Calculated properties

[PET-OMAD-S (machine-learned potential)] trigonal Mg3S2Te (P3m1, #156): single-crystal elastic constant C44 = 12.49 GPa, ν_H = 0.355, longitudinal sound speed in the polycrystalline material = 4.844 km s⁻¹, transverse sound velocity v_t of the polycrystalline aggregate = 2.297 km s⁻¹, Debye temperature derived from elastic moduli = 260.5 K
[PBE] monoclinic ordered PtNiGe0.25Si1.75 (Pm, #6), -3.6% (001) biaxial strain, out-of-plane dimension fixed: average distance from each atom to its closest neighbor = 2.318 Å, shortest center-to-vertex distance in the Ge coordination polyhedron = 2.351 Å, largest Ge–ligand distance in the first coordination shell = 2.625 Å
[PBEsol] cubic ordered Sn0.375Si0.625 (P-43m, #215), using the Si5Ge3 cell parameters (remark: without LO-TO splitting): maximum zone-center phonon frequency (no LO-TO splitting) = 541 1/cm
[r2SCAN] tetragonal In3Te2S (I4/mmm, #139): formation energy from the elements = -0.41 eV/atom
[Stillinger-Weber (force field)] Cd2SSe (P3m1), +0.75% uniaxial strain along [0001] (remark: without LO-TO splitting): maximum zone-center phonon frequency (no LO-TO splitting) = 362 1/cm
[PBE+D3(BJ)] trigonal CuGaSSe (P-3m1, #164): formation energy from the elements = -0.20 eV/atom
[PBE] D03 Ni3Sn: formation energy from the elements = -0.03 eV/atom; vs experiment: Ni3Sn (MgCd3 type, P63/mmc): formation enthalpy -24.6 kcal/mol (298 K)
[PET-OMat-S (machine-learned potential)] Mn3CoNi4 (Cmmm), -0.8% biaxial strain in the (001) plane: E_strained − E_unstrained = 1.331 meV/atom, ⟨σ_∥⟩ (tension positive) = -2.259 GPa
[optB88-vdW] trigonal PbGe5C2 (P3m1, #156): calculated VBM–CBM gap = 0.00 eV
[r2SCANh] TiSiC2 (P3m1), at 12 GPa: calculated VBM–CBM gap = 1.97 eV
[MACE-MPA-0 (machine-learned potential)] Fe3NiB4 (Cm), +1% uniaxial strain along [100]: E_strained − E_unstrained = 0.536 meV/atom, stress along the uniaxial loading direction (positive for tension) = 2.221 GPa
[PET-MAD-S 1.6 (machine-learned potential)] orthorhombic AgAu2 (Cmcm, #63), ε_biax = -0.5% in the (001) plane: E_strained − E_unstrained = 0.264 meV/atom, ⟨σ_∥⟩ (tension positive) = -0.485 GPa
[LDA] niobium disulphide (NbS2), 2D sheet, uniaxial strain ε_yy = +1.5%, y in-plane and ⊥ shortest lattice vector: work function φ = 6.40 eV
[PBEsol] PdNi2 (P-3m1): bulk elastic modulus = 212 GPa
[PBE] cubic Li3Au (Fm-3m, #225): average DOS within approximately ±0.2 eV of the Fermi level = 0.331 states/eV per atom, mean carrier speed at the Fermi energy = 7.138 10⁵ m/s
[HSE06@PBE] ordered In0.5Ga0.5Se, 2D sheet: ionisation energy = 6.22 eV
[GFN1-xTB (tight binding)] lonsdaleite (C) (P63/mmc): bulk elastic modulus = 529 GPa; vs experiment: C (diamond, Fd-3m): bulk modulus 443 GPa (polycrystal, CVD diamond)
[PBE] CuGaSi (P4/nmm): volume = 16.3 Å³ per atom
[PBEsol] orthorhombic ordered PbTe0.5S0.5 (Imma, #74), using the In2TeS cell parameters: average distance from each atom to its closest neighbor = 2.958 Å, average first-shell bond length around the Pb site = 3.257 Å
[SevenNet-l3i5 (machine-learned potential)] rhombohedral HgAuAlO4 (R3m, #160): formation energy from the elements = -0.96 eV/atom
[PBE] monoclinic Y2HfTiO7 (C2/m, #12), C2/m configuration, 100% heteroatomic pairs: formation energy from the elements = -3.46 eV/atom
[PET-OMat-S (machine-learned potential)] Mo3RuPd2Si3 (P3m1): frequency of the lowest Γ-point optical mode (negative values denote imaginary frequencies) = 47.96 1/cm
[rev-vdW-DF2] rock-salt VC (Fm-3m), +1% biaxial strain in the (001) plane: volume = 9.0 Å³ per atom; vs experiment: unstrained VC (Fm-3m): volume 9.14 Å³/atom (diffraction)
[PET-OMAD-S (machine-learned potential)] rhombohedral InBGaAl2As5 (R3m, #160), using the InBGaAl2P5 cell parameters (remark: without LO-TO splitting): maximum zone-center phonon frequency (no LO-TO splitting) = 677 1/cm
[r2SCAN] monoclinic TlMnW2O8 (P2/c, #13): net magnetization = 0.35 μB per atom
[GFN1-xTB (tight binding)] orthorhombic NbW2ReS8 (Pmm2, #25), +0.8% axial strain in the [001] direction (remark: doubtful: it relaxed to a cell whose proportions differ from the given one's by over 8%): CBM effective mass = 2.07 m0
[MACE-MPA-0+D3(BJ) (machine-learned potential)] InB3N3As (Pmm2) (remark: doubtful: it relaxed to a cell whose proportions differ from the given one's by over 8%): frequency of the lowest Γ-point optical mode (negative values denote imaginary frequencies) = -148.1 1/cm
[PBEsol] orthorhombic RbInCu2O4 (Amm2, #38), using the KInCu2O4 cell parameters (remark: doubtful): average DOS within approximately ±0.2 eV of the Fermi level = 0.327 states/eV per atom, DOS spin polarization near E_F = -21.35 %
[PBEsol] orthorhombic MoAg (Cmmm, #65), +1.6% (001) biaxial strain, out-of-plane dimension fixed: average distance from each atom to its closest neighbor = 2.681 Å, shortest center-to-vertex distance in the Ag coordination polyhedron = 2.681 Å, largest Ag–ligand distance in the first coordination shell = 2.947 Å
[HSE06@PBE] ferroelectric LN, under uniaxial strain of -3% in the [1-100] direction, other dimensions fixed: calculated VBM–CBM gap = 5.52 eV; vs experiment: unstrained LiNbO3 (R3c): optical gap 3.8 eV (single crystal, onset of fundamental absorption, approximate)
[LAK] orthorhombic HfZr2TaSi4 (Pmm2, #25): volume = 17.9 Å³ per atom
[optB88-vdW] hexagonal TiMo2ReS8 (P-6m2, #187), [11-20]–[1-100] shear strain: +1.5% (remark: doubtful): average DOS within approximately ±0.4 eV of the Fermi level = 0.296 states/eV per atom